Crystal	Space group	Case	Functional	Remark	Result	experimental value
Sn4S4SeTe3	#156	-1% (0001) biaxial strain	HSE06+D3(BJ)	-	calculated band gap 0.0 eV	-
UCo2Ni2In	Pm	-	DFT (PBEsol)	-	cell volume per atom 14 A^3/atom	-
Pt4CoAl5	P4/mmm	on the lattice of Rh4CoAl5	DFT (PBEsol)	-	elastic constant C13 267.2 GPa; elastic constant C33 298.4 GPa; elastic constant C44 131.0 GPa; max. atomic spin moment m_s 0.604 Bohr magnetons; isotropic Poisson ratio (VRH) 0.406	-
RuAg2Cu3	#156	-1.2% (0001) biaxial strain	MACE-MPA-0 (machine-learned potential)	-	cell volume per atom 14 A^3/atom	-
ZnCrSi4O10	#130	-	DFT (r2SCAN)	-	max. atomic spin moment m_s 3.269 Bohr magnetons	-
NbIrAgAl	#131	-	DFT (PBEsol)	-	density of states within about 0.2 eV of the Fermi energy 0.573 states/eV per atom	-
LiZnIn2	#166	-	hybrid DFT (HSE06)	-	lowest optical phonon frequency at Γ (imaginary shown as negative) 36.84 cm⁻¹	-
NiPt	#51	P = 3 GPa	DFT (r2SCAN)	-	density of states within about 0.2 eV of the Fermi energy 0.913 states/eV per atom; mean Fermi velocity ⟨v_F⟩ 3.555 10⁵ m/s; spin polarisation in the vicinity of the Fermi level -62.85 %; max. atomic spin moment m_s 0.937 Bohr magnetons	Ni0.5Pt0.5 (alloy, Fm-3m) at ambient pressure: ordered moment = 0.28 μB (for Ni, magnetic diffuse neutron scattering)
C4H8N3O4As	#1	P = 2 GPa	HSE06+BSE	-	exciton binding energy (lowest direct state) 1.296 eV; spectral position of the lowest-energy bright exciton 3.206 eV; RI at 589 nm (incl. excitons) 1.914	-
Fe3Ir8	#12	shear strain of +2.25% between the [001] and [010] directions	hybrid DFT (HSE06)	-	magnetic moment 1.0 μB/atom	-
SiPtGe	#62	in the SiCoGe lattice	DFT (LDA)	-	density of states within about 0.4 eV of the Fermi energy 0.219 states/eV per atom	-
Y3GaAl3P7	R3m	-	DFT (PBEsol)	-	electron effective mass m* 1.26 m_0	-
CO2 phase I	-	P = 2 GPa	HSE06+D3	-	calculated lowest direct band-gap energy E_dir 8.779 eV	-
Mg2NiO3	P-3m1	-	DFT (PBEsol)	-	unit cell dimension a 2.979 angstrom; lattice parameter c 7.155 angstrom; mass per unit volume 4.690 g/cc; average nearest-neighbor distance 2.089 angstrom	-
MgTi2O4	#63	+3% (001) biaxial strain	GFN1-xTB (tight binding)	-	cell volume per atom 9 A^3/atom	-
Pt4Ag3Sn	#139	-	r²SCAN+rVV10	-	calculated band gap 0.0 eV	-
VPt3Zn2	#123	-	PET-MAD-S 1.6 (machine-learned potential)	-	cell volume per atom 14 A^3/atom	-
K2CuTlF6	#225	-	DFT (PBEsol)	-	density of states within about 0.2 eV of the Fermi energy 0.265 states/eV per atom; spin polarisation in the vicinity of the Fermi level -71.04 %; max. atomic spin moment m_s 0.275 Bohr magnetons	-
Yb4SiSe3	#139	-	DFT (r2SCAN)	doubtful: it includes the strain energy of another functional's geometry	formation enthalpy -1.7 eV/atom	-
CuReO4	I41cd	-	DFT (PBEsol)	-	formation enthalpy -1.3 eV/atom	-
CaYSe2	R-3m	-	DFT (PBEsol)	-	density of states within about 0.2 eV of the Fermi energy 0.357 states/eV per atom; mean Fermi velocity ⟨v_F⟩ 6.443 10⁵ m/s; G_H 41.56 GPa; E_VRH 103.5 GPa; elastic constant C11 121.1 GPa; elastic constant C12 33.41 GPa	-
33R-SiC	-	-	GFN1-xTB (tight binding)	-	hole effective mass (harmonic mean over directions) 0.927 m_0	SiC (α, hexagonal, P63mc): hole mass = 1 m_e
Co2Al3	#139	-	DFT (LDA)	-	cell volume per atom 12 A^3/atom	-
In5SbAlN7	#160	-	DFT (r2SCAN)	-	density of states within about 0.4 eV of the Fermi energy 0.045 states/eV per atom	-